When DyFe2Al2B (#123) is calculated with r2SCAN, the K_0 is 108 GPa.
We ran r2SCAN on the (11-20) face of CALYO (CaYAlO4) (#160) and found that its ionisation energy is 5.0 eV.
When a (10-13)-oriented Hf4GaN2 surface (#194) is calculated with r2SCAN, the WF is 3.9 eV.
When Na3Mg4Sn4 (#71) is calculated with r2SCAN+rVV10, the calculated energy gap is 0.0 eV.
We ran PBEsol+U+V (U and V by linear response) on Ba2V3O9 (P21) (element: V) and found that its highest PBEsol+U+V on-site magnetic moment is 0.73 Bohr magnetons.
We ran r2SCAN+rVV10 on HfSeS (#156) and found that its theoretical density is 6.74 g cm⁻³, its formation energy with respect to competing phases is 2 meV atom⁻¹ and its energy of cohesion is 5.83 eV per atom.
When Tm3O4Cl (#63) is calculated with r2SCAN+rVV10, the formation energy is -3.9 eV per atom.
When Y2Pt4Ga3 (#64) is calculated with r2SCAN, the calculated energy gap is 0.0 eV.
We ran HSE06 on Sr2AlO3Br (P21/c) and found that its calculated minimum direct band gap is 5.18 eV and its calculated band-gap energy (incl. SOC) is 5.06 eV.
We ran HSE06 on lanthanum copper oxyselenide (LaCuOSe) (#129) and found that its calculated minimum direct band gap is 2.69 eV, its calculated band-gap energy (incl. SOC) is 2.60 eV, its theoretical density is 6.77 g cm⁻³ and its formation energy with respect to competing phases is -76 meV atom⁻¹. Measurements on it find a band gap of 2.8 eV (powder, diffuse reflectance absorption edge) and a band gap of 2.8 eV (ZrCuSiAs type).
When ordered GeSe0.75S0.25 (#31) is calculated with r2SCAN, the formation energy is -0.2 eV per atom.
When a (10-11)-oriented Fe3Al2 surface (#166) is calculated with r2SCAN, the WF is 4.3 eV.
We ran r2SCAN on an interstitial beryllium atom in BiInO4 (#65) and found that its Be binding energy (one added atom) is 5.13 eV, its partial atomic volume of a single added Be atom is 13.8 Å^3 and its change in total magnetization of the cell upon insertion of one Be atom is 0.00 Bohr magnetons.
When potassium plumbite (K2PbO2) (#2) is calculated with HSE06, the calculated energy gap is 2.7 eV.
When Ta (Im-3m) is calculated with r2SCAN, with faces that a learned potential relaxed and DFT didn't, the formation energy of a 5 nm nanoparticle from MLIP-relaxed slabs (no DFT relaxation) is 0.405 eV per atom.
We ran r2SCAN on Hf5Ga3 (#193) and found that its theoretical density is 11.74 g cm⁻³, its energy of cohesion is 5.55 eV per atom and its N(E_F) is 0.667 per eV per atom.